With DFT-PBEsol, we obtain for Zr$_{3}$Co$_{3}$Zn$_{2}$Hg (Amm2, No. 38) (Amm2-ordered, unlike-pair fraction 50%) a calculated band gap of 0.00 eV.
With DFT (LDA), we obtain for Cr$_{2}$ZnN (P6$_{3}$/mmc, No. 194) a calculated band gap of 0.00 eV.
With DFT-PBEsol, we obtain for cuprous ferrite (C2/m, No. 12) ((001)-plane biaxial strain: +2.4%, cell clamped out of plane) a calculated band gap of 0.00 eV. When CuFeO2 (R-3m) is measured, the band gap is 1.5 eV (p-type).
Calculations on Nb$_{3}$Al$_{2}$Mo$_{4}$ (P-3m1, No. 164) with vdW-DF yield a calculated band gap of 0.00 eV.
With DFT-HSE06, we obtain for TiGeSe (P4/nmm, No. 129) (+1% strain along [100], no Poisson relaxation) a calculated band gap of 0.00 eV.
With DFT-PBEsol, we obtain for CdGePSb (I212121) (on the lattice of CdGePAs) a calculated band gap of 0.23 eV.
With DFT (LDA), we obtain for tin monoxide (Pnma, No. 62) (in the PbO lattice) a calculated band gap of 1.20 eV. In experiments on unstrained SnO (P4/nmm), the band gap is 0.7 eV (indirect, optical absorption).
Calculations on H$_{4}$ZnO$_{2}$F$_{2}$ (C2/m, No. 12) with rev-vdW-DF2 yield a calculated band gap of 4.32 eV.
With DFT-PBEsol, we obtain for ordered Al$_{2}$Sn$_{0.5}$Si$_{0.5}$Te (I-4, No. 82) (biaxial ε$_{∥}$ = -1%, (001) plane) a calculated band gap of 0.81 eV.
Calculations on In2SeS (P-6m2) (+2% biaxial strain in the (0001) plane) with B3LYP yield a calculated band gap of 1.21 eV.
With GW (G0W0 from LDA), we obtain for rock-salt NaF (Fm-3m) (+0.8% biaxial strain in the (001) plane) a calculated band gap of 11.01 eV. As measured, unstrained NaF (Fm-3m) has a band gap of 11.5 eV.
With mBJ, we obtain for LuScCu$_{2}$O$_{2}$Se$_{2}$ (P4mm, No. 99) (-1.5% strain applied along the [110] axis) a calculated band gap of 1.75 eV.
Calculations on BaVO3 (Pm-3m) (+3% uniaxial strain along [111], other dimensions held) with LAK yield a calculated band gap of 0.00 eV.
With DFT-HSE06, we obtain for Pb2GeSiP4 (I-4) a calculated band gap of 0.40 eV.
With SG4, we obtain for RaPtCl6 (R-3m) (+0.75% biaxial strain in the (0001) plane) a calculated band gap of 1.61 eV.
Calculations on Cu$_{5}$Co$_{7}$ (P3m1, No. 156) with DFT (LDA) yield a calculated band gap of 0.00 eV.
With DFT-r2SCAN, we obtain for YFe$_{2}$ (Fd-3m, No. 227) a calculated band gap of 0.00 eV.
With GW (G0W0 from HSE06), we obtain for manganese carbodiimide (P6$_{3}$/mmc, No. 194) (remark: not the ground state) a calculated band gap of 3.66 eV. In experiments on MnCN2 (R-3m), the band gap is 3.4 eV (powder, 295 K, N K-edge X-ray emission and absorption).
With DFT-HSE06, we obtain for Co$_{6}$PtGe$_{4}$ (P3m1, No. 156) a calculated band gap of 0.00 eV.
Calculations on Pt4TiSSe9 (P3m1) (on the lattice of Hf4TiSSe9) with DFT-HSE06 yield a calculated band gap of 0.56 eV.
With DFT-HSE06, we obtain for AuCuZn$_{2}$ (Pmmn, No. 59) a calculated band gap of 0.00 eV.
With DFT-HSE06, we obtain for CsRbNaYCl$_{6}$ (F-43m, No. 216) (biaxial ε$_{∥}$ = -1.6%, (001) plane) a calculated band gap of 6.52 eV.
Calculations on ordered Ba$_{0.5}$Sr$_{0.5}$Sc$_{2}$O$_{4}$ (P1, No. 1) with DFT-HSE06 yield a calculated band gap of 5.20 eV.
With HSEsol, we obtain for C8H2F4O4 (C2/m) (at 4.5 GPa) a calculated band gap of 5.12 eV.